GaB2NAs2 (P3m1) was studied in AM05, where its volume equals 13.2 Å³ per atom.

ZrTiAg (I4mm) was studied in TM, where its volume equals 18.9 Å³ per atom.

Within WC, MgAuPdZn (F4̄3m) is found to have a volume of 15.4 Å³ per atom.

VTiCN (P2/m) was studied in AM05, where its volume equals 9.0 Å³ per atom.

Ti₂Cd (I4/mmm) was studied in DFT-PBEsol, where its volume equals 17.6 Å³ per atom. When it is measured, the volume is 18.36 Å³/atom (diffraction).

SrAl₂B₂O₇ (R32) was studied in DFT-PBEsol, where its volume equals 13.9 Å³ per atom. When it is measured, the volume is 13.84 Å³/atom (diffraction).

Within SevenNet-l3i5 (machine-learned potential), CdTl₄Sb₄Se (R3m) is found to have a volume of 37.3 Å³ per atom.

Within DFT-PBEsol, Zn₃SeTeS (Cc) is found to have a volume of 22.9 Å³ per atom.